Simulation summary

Al₂InScO₆ (R3, #146) by DFT (PBE) -> polycrystalline longitudinal sound velocity 7.755 km/s, polycrystalline transverse sound velocity 4.374 km/s, elastic Debye temperature θD 665.6 K
rubidium cadmium tribromide (Pm-3m, #221) by DFT (PBEsol) -> polycrystalline longitudinal sound velocity 3.216 km/s, polycrystalline transverse sound velocity 1.672 km/s, elastic Debye temperature θD 174.5 K
Rb2AgInBr6 (Fm-3m) by MACE-MPA-0 (machine-learned potential) (remark: doubtful: the cell is unstable against strain in DFT) -> polycrystalline longitudinal sound velocity 2.763 km/s, polycrystalline transverse sound velocity 1.398 km/s, elastic Debye temperature θD 143.1 K
Al5GaAs4Sb2 (Cm) by DFT (PBE) -> polycrystalline longitudinal sound velocity 5.143 km/s, polycrystalline transverse sound velocity 2.970 km/s, elastic Debye temperature θD 333.2 K
germanium by DFT (PBEsol) -> polycrystalline longitudinal sound velocity 4.920 km/s, polycrystalline transverse sound velocity 2.918 km/s, elastic Debye temperature θD 337.5 K; vs experimental value: longitudinal speed of sound = 5.5 km/s (single crystal), transverse speed of sound = 3.1 km/s (293 K), Debye temperature = 360 K (approximate value)
AlGa₂In₂SbAs₄ (Cm, #8) by MACE-MPA-0 (machine-learned potential) -> polycrystalline longitudinal sound velocity 4.205 km/s, polycrystalline transverse sound velocity 2.251 km/s, elastic Debye temperature θD 249.4 K
A15 AlMo₃ (Pm-3n, #223) by EAM (force field) -> polycrystalline longitudinal sound velocity 6.596 km/s, polycrystalline transverse sound velocity 3.558 km/s, elastic Debye temperature θD 464.8 K
Sr4H4Br3Cl (I4mm) by DFT (PBE) -> polycrystalline longitudinal sound velocity 3.726 km/s, polycrystalline transverse sound velocity 2.137 km/s, elastic Debye temperature θD 253.1 K
InAlSc₂N₄ (Cm, #8) by DFT (PBE) -> polycrystalline longitudinal sound velocity 8.162 km/s, polycrystalline transverse sound velocity 4.781 km/s, elastic Debye temperature θD 705.8 K
Al5Ga3PAs7 (Cm) by GFN1-xTB (tight binding) -> polycrystalline longitudinal sound velocity 4.983 km/s, polycrystalline transverse sound velocity 2.678 km/s, elastic Debye temperature θD 315.9 K
Al5InP3As3 (Pm) by PET-OMAD-S (machine-learned potential) -> polycrystalline longitudinal sound velocity 5.843 km/s, polycrystalline transverse sound velocity 3.199 km/s, elastic Debye temperature θD 376.7 K
rock-salt sodium fluoride (Fm-3m, #225) by PET-MAD-S 1.6 (machine-learned potential) -> polycrystalline longitudinal sound velocity 5.873 km/s, polycrystalline transverse sound velocity 3.448 km/s, elastic Debye temperature θD 495.1 K; vs experimental value: longitudinal speed of sound = 5.666 km/s (isotropic speed), transverse speed of sound = 3.34 km/s (rock salt, polycrystal), Debye temperature = 474.5 K (NaCl structure, from elastic constants)